## In2NTe [R-3m]
PBEsol+SOC results
density of states within about 0.2 eV of the Fermi level: 0.377 states/eV per atom
mean Fermi velocity: 6.752 10⁵ m/s

## Mn2AlAs3 [P-6m2], at 9 GPa
PBE results
computed band gap: 0.00 eV

## Cd4S2SeTe [Pm], at 1 GPa
PBEsol results
longest distance from Te to its first shell of neighbours: 2.783 Å
change in volume: -1.805 %

## MoAl2 [Fm-3m]
LDA results
remark: doubtful
largest spin moment on one atom: 0.274 μB

## L12 SnPt3 [Pm-3m], at 7.5 GPa
PBE results
lowest optical phonon at the zone centre (negative if imaginary): 94.12 cm⁻¹

## Ti2HfPb3O9 [P4/mmm]
PBEsol results
volume: 12.7 Å³/atom

## Pt2SnS6, nanosheet
PBE results
ionization potential: 6.18 eV

## Fe4Nb9Ge [I4/mcm]
PBE results
magnetic moment: 0.35 μB/atom

## PbLi2 [Fm-3m]
PBE results
mean Fermi velocity: 6.436 10⁵ m/s

## PbBaO3 [Imma], +1% uniaxial strain along [100]
PBEsol results
energy relative to the unstrained cell: 0.645 meV/atom
uniaxial stress, positive in tension: 1.528 GPa

## BiNaF2I2 [P4mm]
PBE results
volume: 27.2 Å³/atom

## LiH2OCl [Cmcm], +1.5% biaxial strain in the (100) plane
HSE06 results
computed band gap: 6.74 eV

## Ti2N2ClBr, sheet
HSE06 results
remark: doubtful
ionization potential: 7.27 eV

## rutile TiO2 [P42/mnm], +1.5% biaxial strain in the (001) plane
LDA results
volume: 10.2 Å³/atom
lab value: unstrained TiO2 (P42/mnm): volume 10.39 Å³/atom (diffraction)

## NiCoSi4 [R-3m], +4.5% uniaxial strain along [0001], other dimensions held
MACE-MPA-0 (machine-learned potential) results
energy relative to the unstrained cell: 21.23 meV/atom
uniaxial stress, positive in tension: 10.49 GPa

## CaTiO3 [Amm2]
rigid-ion Morse (force field) results
energy relative to the P4mm structure: 0.00 meV/atom

## Ni3In2PBr [R3m], +1% biaxial strain in the (0001) plane
PBEsol results
computed band gap: 0.00 eV

## Ga3PAsSb [Imm2]
PBE results
formation energy: -0.27 eV/atom

## WTa7C6Si2 [Cm], +0.8% uniaxial strain along [001]
PBEsol results
density of states within about 0.4 eV of the Fermi level: 0.385 states/eV per atom

## GaCu2ScO4 [P-3m1], on the lattice of ScCu2InO4
PBE results
computed band gap: 0.34 eV

## B1 PbS
GW (G₀W₀@LDA) results
computed band gap: 0.92 eV
lab value: band gap 0.41 eV (direct)

## Cu3IrTi4 [P4/mmm]
revPBE results
density of states within about 0.2 eV of the Fermi level: 1.230 states/eV per atom

## zinc-blende BeSe
HSE06 results
computed smallest direct gap: 5.370 eV
lab value: smallest direct gap 5.5 eV (zincblende, direct gap at zone centre)

## MoWO6 [Pmm2], +1.5% uniaxial strain along [001]
LDA results
energy relative to the unstrained cell: 2.015 meV/atom
uniaxial stress, positive in tension: 2.925 GPa